Simulation summary

orthorhombic FGeN (space group Pca2$_1$)
functional: r2SCAN+D4
volume per atom: 13 Å^3/atom

tetragonal CsBr$_2$Cl (cesium dibromochloride) (space group P4/mmm)
functional: r2SCAN+rVV10
volume per atom: 46 Å^3/atom

trigonal Al$_2$B$_2$O$_7$Rb$_2$ (space group P$\bar{3}$1c)
functional: r2SCAN meta-GGA
volume per atom: 15 Å^3/atom
expt.: Al2B2O7Rb2 (P21/c): volume 14.91 Å³/atom (293 K, diffraction)

rhombohedral AlO$_7$PaW (space group R3m)
functional: r2SCAN meta-GGA
volume per atom: 22 Å^3/atom

NH4GeF3 (space group R3m)
functional: r2SCAN meta-GGA
volume per atom: 17 Å^3/atom

Be2PtSe3 (space group P-3m1)
functional: r2SCAN meta-GGA
volume per atom: 19 Å^3/atom

monoclinic Na$_2$O$_6$TiU (space group P2$_1$/c)
functional: r2SCAN meta-GGA
volume per atom: 12 Å^3/atom

rhombohedral Au$_4$Sn$_5$ (space group R3m)
functional: DFT (PBEsol)
volume per atom: 23 Å^3/atom

tetragonal AsOYZn (space group P4/nmm)
functional: r2SCAN+rVV10
volume per atom: 17 Å^3/atom

tetragonal Fe$_2$LiP$_2$ (space group I4/mmm)
functional: r2SCAN meta-GGA
volume per atom: 13 Å^3/atom

K2TaNbO6 (space group Pm)
functional: r2SCAN meta-GGA
volume per atom: 13 Å^3/atom

AgSn2F5 (space group I4/mmm)
functional: r2SCAN+rVV10
volume per atom: 16 Å^3/atom

LaCuBi2 (space group P4/nmm)
functional: r2SCAN+rVV10
volume per atom: 26 Å^3/atom

cubic HN$_3$Sc$_4$ (space group Pm$\bar{3}$m)
functional: r2SCAN meta-GGA
volume per atom: 11 Å^3/atom

TlLaCd2Se4 (space group R-3m)
functional: r2SCAN+rVV10
volume per atom: 30 Å^3/atom

trigonal LiTe$_2$ (space group P$\bar{3}$m1)
functional: r2SCAN meta-GGA
volume per atom: 26 Å^3/atom